Calculated properties

crystal & symmetry & system & method & remark & result & measured \\
\hline
Al8SiCN4S2 & Amm2, No. 38 & under uniaxial strain of -4.5% in the [100] direction & r2SCAN & - & lattice constant a 6.522 Å; lattice constant b 6.790 Å; lattice constant c 9.766 Å; density 2.888 g/cm³; mean distance to the nearest neighbour 1.996 Å; shortest distance from Si to its first shell of neighbours 2.270 Å & - \\
MoZrSeTe3 & P3m1 & - & HSE06 & - & density of states within about 0.4 eV of the Fermi level 0.175 states/eV per atom & - \\
Pd2Si & P-62m & -1% biaxial strain in the (11-20) plane & HISS & - & volume 13.8 Å³ per atom & unstrained Pd2Si (P-62m): volume 13.94 Å³/atom (diffraction) \\
tetragonal perovskite potassium niobate & - & shear strain of +1.8% between the [110] and [001] directions & HSE06 & doubtful: the cells may differ in a second way, such as a distortion that only some of them made, so their differences needn't come from the stated change & mean electron effective mass 0.52 electron masses & - \\
lithium hexafluoroplumbate & R3, No. 146 & - & PBEsol+D3 & - & elastic constant C33 42.42 GPa; elastic constant C44 16.65 GPa; Poisson's ratio (Hill average) 0.271; longitudinal speed of sound in a polycrystal 3.334 km/s; transverse speed of sound in a polycrystal 1.868 km/s; elastic Debye temperature 268.1 K & - \\
ordered Ba0.5Sr0.5Ge2 & P2/m, No. 10 & - & r2SCAN & - & density 5.354 g/cm³; mean distance to the nearest neighbour 2.792 Å; lattice constant a 5.277 Å; lattice constant b 4.187 Å; lattice constant c 7.237 Å; β of the conventional cell 90.22 ° & - \\
LaAgInGa2 & Imm2, No. 44 & lattice parameters set to LaCuInGa2 values & PBEsol & - & computed band gap 0.00 eV & - \\
krypton & Fm-3m, No. 225 & - & PET-OMat-S+D3(BJ) (machine-learned potential) & - & volume 51.9 Å³ per atom & - \\
ordered SnS0.75Te0.25 & Amm2, No. 38 & +0.8% (100) biaxial strain & mBEEF & doubtful: the gap is so narrow that the bands may be crossed or inverted & computed smallest direct gap 0.106 eV & - \\
rocksalt calcium sulfide & - & - & r2SCAN & - & computed smallest direct gap 3.636 eV & smallest direct gap 5.3 eV \\
BaAgAl6 & P4/mmm, No. 123 & lattice parameters set to BaAgZn6 values & r2SCAN & - & mean distance to the nearest neighbour 2.716 Å; mean distance from the Al site to its 5 nearest neighbours 2.648 Å & - \\
Co2PtNi8 & C2/m, No. 12 & - & r2SCAN & - & lattice constant a 12.82 Å; lattice constant b 3.510 Å; lattice constant c 5.587 Å; density 10.69 g/cm³; mean distance to the nearest neighbour 2.440 Å; β of the conventional cell 104.8 ° & - \\
CaAl2P2 & P6_3/mmc, No. 194 & - & MACE-MPA-0 (machine-learned potential) & - & lowest optical phonon at the zone centre (negative if imaginary) 68.98 cm⁻¹ & - \\
SrZrSeO6 & P312 & - & PBEsol & - & mean electron effective mass 0.57 electron masses & - \\
BaTiP2 & R-3m & - & PET-OMat-S (machine-learned potential) & - & volume 23.0 Å³ per atom & - \\
C20H20AsF6O4S12 & P-1, No. 2 & external pressure of 1 GPa & rVV10 & - & lowest optical phonon at the zone centre (negative if imaginary) 40.03 cm⁻¹ & - \\
Sr2Ca2Sb2Te & I4/mmm, No. 139 & - & r2SCAN & - & volume 39.0 Å³ per atom & - \\
tristrontium dibismuthide & P-3m1, No. 164 & - & PBEsol & - & energy relative to the R-3 structure 31.96 meV/atom & - \\
manganese silicon telluride & P-31c, No. 163 & external pressure of 6 GPa & r2SCAN & not the ground state & net magnetic moment 1.02 μB per atom & - \\
Mg3La3Pt2Ni & P-62m, No. 189 & - & r2SCAN & - & formation energy -0.73 eV per atom & - \\
ordered Sr0.5Ca0.5CrO4 & I-4m2, No. 119 & - & HSE06 & - & elastic constant C33 179.2 GPa; elastic constant C44 29.33 GPa; Poisson's ratio (Hill average) 0.330; longitudinal speed of sound in a polycrystal 5.411 km/s; transverse speed of sound in a polycrystal 2.725 km/s; elastic Debye temperature 371.7 K & - \\
SnCl2F & I4/mmm, No. 139 & external pressure of 4 GPa & MVS & - & mean electron effective mass 0.28 electron masses & - \\
tin diselenide & R-3m, No. 166 & - & r2SCAN+D3(BJ) & - & volume 26.7 Å³ per atom & SnSe2 (P-3m1): volume 25.64 Å³/atom (diffraction) \\
Na2LiCa6N3S3 & C2/m & - & PET-OMat-S (machine-learned potential) & without LO-TO splitting & highest zone-center phonon frequency 630 cm⁻¹ & - \\
SnZr2S3Se3 & R3, No. 146 & - & r2SCAN+rVV10 & - & mean electron effective mass 0.55 electron masses & - \\
BiGa2FeO6 & R3, No. 146 & lattice parameters set to BiIn2FeO6 values & HSE06 & doubtful: two programs disagree under PBEsol & computed band gap 2.54 eV & - \\
ordered Li2Sn0.5Si0.5S3 & P1, No. 1 & uniaxial [100] strain of +4.5%, laterally clamped & r2SCANh & - & computed smallest direct gap 3.467 eV; median energy of the optical transitions 7.742 eV & - \\
Nb3W4Mo & P4/mmm & - & SCAN+rVV10 & - & density of states within about 0.4 eV of the Fermi level 0.511 states/eV per atom & - \\
ordered CuIn0.5Al0.5SSe & P1, No. 1 & external pressure of 1.5 GPa & HSE06 & - & volume 21.3 Å³ per atom & - \\
PtFe6Ni7 & P4/mmm, No. 123 & external pressure of 6 GPa & r2SCAN & - & computed band gap 0.00 eV & - \\
hafnium nitride & P-62m, No. 189 & +3% (0001) biaxial strain & SevenNet-l3i5 (machine-learned potential) & - & volume 13.5 Å³ per atom & unstrained HfN (Fm-3m): volume 11.53 Å³/atom (diffraction) \\
ordered W0.5Mo0.5AsBr & P3m1, No. 156 & - & PET-MAD-S 1.6+D3(BJ) (machine-learned potential) & - & volume 20.8 Å³ per atom & - \\